At the r2SCAN level, YScV2O8 (space group I-4m2, no. 119) shows a formation energy from the elements of -3.2 eV per atom.
According to PBEsol, RhVSe4 (space group P-42m) has a formation energy from the elements of -0.3 eV per atom.
According to r2SCAN, Hg2Tl (space group P6222, no. 180) has a formation energy from the elements of 0.0 eV per atom.
At the r2SCAN+rVV10 level, Ca2AgCl5 (space group Cm, no. 8) shows a formation energy from the elements of -2.2 eV per atom.
At the r2SCAN+rVV10 level, PdHfSe2S2 (space group P-3m1, no. 164) shows a formation energy from the elements of -1.0 eV per atom.
At the r2SCAN+rVV10 level, CsNaO (space group Pmn21, no. 31) shows a formation energy from the elements of -1.2 eV per atom.
According to r2SCAN, NiPdH2 (space group P4/mmm, no. 123) has a formation energy from the elements of 0.0 eV per atom.
According to r2SCAN+rVV10, Cd4AsSe2Cl (space group Pm, no. 6) has a formation energy from the elements of -0.6 eV per atom.
According to r2SCAN, BaMgBiH (space group P3m1, no. 156) has a formation energy from the elements of -0.8 eV per atom.
According to r2SCAN, InGaTeO6 (space group P312, no. 149) has a formation energy from the elements of -1.6 eV per atom.
According to PBE, PbTeO3 (space group P21/m, no. 11) has a formation energy from the elements of -1.1 eV per atom.
At the r2SCAN level, Na3Ca2TaO6 (space group Fddd, no. 70) shows a formation energy from the elements of -2.8 eV per atom.
According to r2SCAN, BaYAgO3 (space group C2/m, no. 12) has a formation energy from the elements of -2.5 eV per atom.
According to rev-vdW-DF2, SO2Cl2 (space group Fdd2, no. 43) has a formation energy from the elements of -0.8 eV per atom.
According to r2SCAN+rVV10, Li11Ge2Si2 (space group C2/m, no. 12) has a formation energy from the elements of -0.2 eV per atom.
At the r2SCAN level, La3InAl2H18 (space group P-3, no. 147) shows a formation energy from the elements of -0.3 eV per atom.
According to r2SCAN+rVV10, Ac4Bi3Po (space group I4/mmm) has a formation energy from the elements of -1.4 eV per atom.
At the r2SCAN+rVV10 level, BaCuP (space group I41md, no. 109) shows a formation energy from the elements of -0.8 eV per atom.
At the r2SCAN+rVV10 level, Rb2AgBi (space group P63/mmc, no. 194) shows a formation energy from the elements of -0.3 eV per atom.
According to r2SCAN, SrYbIn4 (space group P-6m2, no. 187) has a formation energy from the elements of -0.6 eV per atom.
According to r2SCAN+rVV10, LiCrTe2 (space group P-3m1) has a formation energy from the elements of -0.7 eV per atom.
According to r2SCAN, β-GaO(OH) has a formation energy from the elements of -1.7 eV per atom. As measured, GaO(OH) (Pnma) has a formation enthalpy of -705.1 kJ/mol, or -1.827 eV/atom (powder, from solubility measurements and heat-capacity entropy).
At the r2SCAN level, ZrVO3(PO4) (space group R-3, no. 148) shows a formation energy from the elements of -2.9 eV per atom.
According to r2SCAN, La6RuPt (space group P21/m, no. 11) has a formation energy from the elements of -0.5 eV per atom.
According to r2SCAN, ordered Sr0.5Ca0.5ZrO3 (space group Pmn21, no. 31) has a formation energy from the elements of -3.6 eV per atom.
According to r2SCAN, LuTaN2 (space group P63/mmc, no. 194) has a formation energy from the elements of -1.7 eV per atom.
According to r2SCAN+rVV10, ordered In0.5Al0.5F2 (space group P4/mmm, no. 123) has a formation energy from the elements of -3.2 eV per atom.
At the r2SCAN level, Lu3BeB5 (space group P-62m, no. 189) shows a formation energy from the elements of -0.6 eV per atom.
According to r2SCAN+rVV10, MgTaO2N (space group Cc, no. 9) has a formation energy from the elements of -2.5 eV per atom.
According to PBEsol, ReBe2B (space group P-3m1) has a formation energy from the elements of 0.2 eV per atom.
According to r2SCAN, KBaN (space group F-43m, no. 216) has a formation energy from the elements of -0.1 eV per atom.
According to r2SCAN, Hf2SiO6 (space group P312, no. 149) has a formation energy from the elements of -3.3 eV per atom.